Calculated properties

[a learned potential, at 300 K with vibrations, on a structure that the potential relaxed and DFT didn't] CeCo2B6 (Immm): finite-temperature volume V at 300 K (MLIP, vibrations included) = 9.02 Å³/atom
[a learned potential, at 300 K with vibrations, on a structure that the potential relaxed and DFT didn't] Ga5Zn4Au2Ca3 (Immm, orthorhombic): finite-temperature volume V at 300 K (MLIP, vibrations included) = 19.33 Å³/atom
[a learned potential, at 300 K with vibrations, on a structure that the potential relaxed and DFT didn't] V6Zn17O32 (P-1, triclinic): finite-temperature volume V at 300 K (MLIP, vibrations included) = 10.94 Å³/atom
[a learned potential, at 300 K with vibrations, on a structure that the potential relaxed and DFT didn't] CdSe (F-43m, cubic): finite-temperature volume V at 300 K (MLIP, vibrations included) = 27.96 Å³/atom; vs experiment: CdSe (P63mc): volume 28.05 Å³/atom (diffraction)
[a learned potential, at 300 K with vibrations, on a structure that the potential relaxed and DFT didn't] Al2Pt3La5 (I2_13, cubic): finite-temperature volume V at 300 K (MLIP, vibrations included) = 25.81 Å³/atom
[a learned potential, at 300 K with vibrations, on a structure that the potential relaxed and DFT didn't] Ga9Ni7 (P-3m1, trigonal): finite-temperature volume V at 300 K (MLIP, vibrations included) = 13.28 Å³/atom